Experimentally, SbOCl (P21/c) has a volume of 22.66 Å³/atom (diffraction).
Task: estimate the r²SCAN+rVV10 result for SbOCl in C2/m.
Answer: volume 24.1 Å3/atom

Q: What does DFT-r2SCAN give for BaPt$_{3}$P in P4/nmm?
A: The volume is 19.5 Å3/atom.

Q: What does r²SCAN+rVV10 give for Na$_{4}$Ba$_{3}$As$_{4}$ in Immm?
A: The conduction-band effective mass is 0.47 m_0.

Task: estimate the r²SCAN+U result for Sr$_{2}$Cu$_{2}$FeAlO$_{7}$ in Ima2.
Answer: second-order elastic constant C$_{11}$ 194 GPa, second-order elastic constant C$_{12}$ 76.3 GPa, second-order elastic constant C$_{13}$ 73.2 GPa, second-order elastic constant C$_{22}$ 205 GPa, second-order elastic constant C$_{23}$ 82.8 GPa and second-order elastic constant C$_{33}$ 233 GPa

Q: What does r²SCAN+rVV10 give for Ta$_{2}$CTeS in P3m1?
A: The bulk resistivity times mean free path along the axis where the product is largest is 410 ×10⁻¹⁶ Ω m².

Task: estimate the r²SCAN shifted to the HSE06 gap result for Ti$_{2}$SnO$_{6}$ in P$\bar{3}$1m.
Answer: refractive index perpendicular to the c axis at 589 nm 2.40 and RI at 589 nm (along c) 2.24

Task: estimate the DFT-r2SCAN result for Zr$_{2}$IrGa$_{8}$ in P4/mmm.
Answer: Im ε$_{inter}$ at ħω = 3 eV 17 and Im ε$_{inter}$ at ħω = 5 eV 12

Q: What does DFT-r2SCAN give for Y$_{10}$Sn$_{3}$Te$_{3}$ in P$\bar{6}$2m?
A: The slope of ln(magnetic moment) vs. ln(volume) is 2.59 and the bulk modulus under hydrostatic loading is 63.4 GPa.

Q: What does DFT-r2SCAN give for LaCu in Pm$\bar{3}$m?
A: The λ at the reflectance dip is 560 nm and the reflectance at the dip minimum is 49 %.

Q: What does DFT-r2SCAN give for Zr5Ge3N in P63/mcm?
A: The mean Bader basin volume V$_{Bader}$ of Zr is 14.6 Å^3, the mean Bader basin volume V$_{Bader}$ of Ge is 23.8 Å^3 and the mean Bader basin volume V$_{Bader}$ of N is 12.3 Å^3.

Task: estimate the DFT-r2SCAN result for Sr$_{4}$RhGa$_{3}$ in Pmm2.
Answer: width of the hyperbolic frequency range 0.00 eV and average interband ε₂ between 800 and 2500 nm 26

Task: estimate the DFT-r2SCAN result for Ba$_{2}$RhSn$_{6}$ in P$\bar{3}$m1.
Answer: number of electrons in occupied 5p states per Sn atom 2.8 and Sn 5p-band center vs. E$_{F}$ (occupied states) -2.71 eV

Task: estimate the DFT-HSE06 result for RbRhF$_{4}$ in I4/mcm.
Answer: computed VBM–CBM gap 2.76 eV

Q: What does DFT-r2SCAN give for Li$_{3}$Ta$_{3}$TeO$_{12}$ in P1?
A: The mean Bader basin volume V$_{Bader}$ of Li is 3.0 Å^3, the mean Bader basin volume V$_{Bader}$ of Ta is 9.0 Å^3, the mean Bader basin volume V$_{Bader}$ of Te is 8.3 Å^3 and the mean Bader basin volume V$_{Bader}$ of O is 13.6 Å^3.

Task: estimate the DFT-r2SCAN result for Nb$_{3}$As$_{2}$ in P4/m.
Answer: Im ε$_{inter}$ at ħω = 0.5 eV 82, Im ε$_{inter}$ at ħω = 0.75 eV 53, Im ε$_{inter}$ at ħω = 1 eV 39, Im ε$_{inter}$ at ħω = 1.25 eV 32, Im ε$_{inter}$ at ħω = 1.5 eV 28 and Im ε$_{inter}$ at ħω = 2 eV 21

Q: What does DFT-r2SCAN give for CuZnGa in Pnma?
A: The bulk resistivity times mean free path along the axis where the product is largest is 12.6 ×10⁻¹⁶ Ω m².